When a neutral Pd vacancy in pyrite-type PdSe2 (24-atom cell, Pd-rich growth conditions) is calculated with r2SCAN, the formation energy is 0.71 eV.
We ran r2SCAN on the NbWMo2 (010) surface (space group Cmm2, No. 35) (thickness t = 9.1 Å) and found that its DOS near E_F (about ±0.2 eV) is 0.746 states/eV per atom.
When GeSiO4 (space group C2) is calculated with HSE06, the calculated widest band gap in the vicinity of the Fermi level is 6.019 eV and the calculated E_gap (HOMO-LUMO) is 6.019 eV.
When the In2AlSb3 (11-20) surface (space group P3m1, No. 156) (thickness t = 6.8 Å) is calculated with PET-OMat-S (machine-learned potential), the E_surf is 0.40 J m-2.
When the ordered TiNiGe0.5Si0.5 (100) surface (space group Pmn2_1, No. 31) (thickness t = 3.7 Å) is calculated with PBEsol, the DOS near E_F (about ±0.2 eV) is 0.915 states/eV per atom.
In the lab, bulk LiGaS2 (orthorhombic Pna21) shows a band gap of 4.15 eV (single crystal, optical absorption). When the orthorhombic LiGaS2 (100) surface (thickness t = 9.8 Å) is calculated with HSE06@PBE, the calculated E_g (direct) is 3.618 eV.
We ran PBE on BeZn4Se5 (space group I-4m2, No. 119) and found that its bulk modulus B is 61 GPa.
We ran optB86b-vdW on an atomically thin sheet of HfSTe (space group P3m1, No. 156) (layer number N = 1) and found that its work function is 4.76 eV.
We ran PET-OMat-S (machine-learned potential) on Cs2InBiBrCl5 (space group I4mm, No. 107) and found that its formation enthalpy is -1.55 eV per atom.
When ordered ZnSe0.8Te0.2 (space group R3m, No. 160) is calculated with LDA, the wavenumber of the lowest-lying optical phonon at the Brillouin zone centre (negative if imaginary) is 32.12 cm-1.
We ran r2SCAN on a neutral Na vacancy (site 4 of 4) in ordered NaMgSb0.75P0.25 (space group Cm, No. 8) (48-atom supercell) and found that its average displacement of first-nearest-neighbor atoms away from the defect site is -0.058 angstrom and its largest displacement of a host atom is 0.287 angstrom.
We ran PBEsol on a neutral Si vacancy (site 1 of 4) in Si6C5Ge (space group R3, No. 146) (24-atom supercell) (remark: doubtful: the moment doesn't fit the electron count, so bands are partly filled on this k-mesh) and found that its calculated widest band gap in the vicinity of the Fermi level is 0.370 eV and its calculated E_gap (HOMO-LUMO) is 0.000 eV.
We ran PBE on an atomically thin sheet of Si5C3 and found that its electron affinity χ is 3.57 eV.
We ran PBE on the TaMnSi4 (100) surface (space group C2/m, No. 12) (thickness t = 11.7 Å) and found that its net spin moment is 0.20 μ_B/atom.
We ran PBEsol on the ScInAlN3 (11-20) surface (space group P3m1, No. 156) (thickness t = 6.2 Å) and found that its electron affinity χ is 4.14 eV.
In experiments on GdOF (R-3m), a = 3.868, c = 19.268 Å (rhombohedral). When GdOF (space group R-3m, No. 166) is calculated with PBEsol, the a-axis length is 3.836 angstrom and the c lattice constant is 19.17 angstrom.
We ran PW91 on Sb replacing Te in a sheet of MoSTe (Sb doping level: 25%) (remark: doubtful) and found that its work function is 5.59 eV.
We ran r2SCAN+D3(BJ) on a sheet of Sn2SSe3 (space group Cm) (3 layers) and found that its average nearest-neighbor distance is 2.649 angstrom, its separation of the outermost nuclei along the surface normal is 15.55 angstrom and its average spacing between adjacent layers is 6.181 angstrom.
We ran WC on Hg replacing Al in In2AlAsSb2 (space group Cm, No. 8) (sublattice concentration 1/5) (remark: doubtful: it includes the strain energy of another functional's geometry) and found that its energy of substitution is 0.87 eV.
When the 3C-SiC (110) surface (space group F-43m, No. 216) (slab thickness 10.8 Å, H-passivated) is calculated with AM05, the E_vac − E_VBM is 4.97 eV.
We ran r2SCAN on TaMoSe3Te (space group P3m1, No. 156) (remark: doubtful) and found that its DOS near E_F (about ±0.4 eV) is 0.405 states/eV per atom.
We ran LDA on the (111) surface of YPb3 (space group Pm-3m) (14.1 Å film) (remark: doubtful: it includes the strain energy of another functional's geometry) and found that its E_surf is 0.58 J m-2.
When the ordered PbS0.5Se0.5 (100) surface (space group Pmn2_1, No. 31) (thickness t = 4.3 Å) is calculated with PET-OMAD-S (machine-learned potential) (remark: doubtful), the E_surf is 0.26 J m-2.
As measured, undoped SiO2 (quartz, P3121) has a band gap of 9.0 eV (approximate). When B replacing Si in low cristobalite (SiO2) (sublattice concentration 1/8) is calculated with HSE06@PBE, the calculated widest band gap in the vicinity of the Fermi level is 6.380 eV, the calculated E_gap (HOMO-LUMO) is 0.931 eV, the total spin moment per cell is 1 μB and the maximum site-projected spin moment is 0.139 μB.